Crystal & Symmetry & Method & Remark & ΔE_f [eV atom⁻¹] & measured \\
\hline
AgCu4Mg3Zn & Fmm2 & r2SCAN+SOC & doubtful: it includes the strain energy of another functional's geometry & -0.02 & - \\
LiAg2TaSe4 & P-42m & r²SCAN & - & -0.73 & - \\
SrLa3Mg4 & I4_1/amd & r2SCAN+SOC & doubtful: it includes the strain energy of another functional's geometry & -0.09 & - \\
Ni4BSi & P4/mmm & HSE06 & - & -0.26 & - \\
CuNi4In & P-6m2 & PBEsol & - & 0.08 & - \\
Sc2IrCu & Fm-3m & vdW-DF3-opt1 & - & -0.74 & - \\
LaPt5As & P4/mmm & HSE06 & doubtful: it includes the strain energy of another functional's geometry & -0.77 & - \\
orthorhombic perovskite potassium niobium oxide & - & PBEsol & - & -2.61 & formation enthalpy -1336 kJ/mol (orthorhombic perovskite, powder, 298 K, oxide melt solution calorimetry with thermochemical cycle) \\
W3Ru2 & R-3m & MACE-MPA-0 (machine-learned potential) & - & 0.27 & - \\
LaZnGa3 & I-4m2 & AM05 & doubtful: it includes the strain energy of another functional's geometry & -0.53 & - \\
Rb2LaInO4 & P2/m & HSE06 & doubtful: it includes the strain energy of another functional's geometry & -2.06 & - \\
PdSiS4 & P2/m & optPBE-vdW & doubtful: it includes the strain energy of another functional's geometry & -0.51 & - \\
Mo2SSe3 & P2_1/m & LDA & doubtful: it includes the strain energy of another functional's geometry & -0.82 & - \\
PbSiCSn & Pmm2 & LDA & doubtful: it includes the strain energy of another functional's geometry & 0.65 & - \\
Ca2Au2STeF2 & P4mm & rev-vdW-DF2 & - & -1.92 & - \\
FeB-type manganese monoboride & - & PBEsol & - & -0.14 & formation enthalpy -0.39 eV/atom (orthorhombic, 298.15 K) \\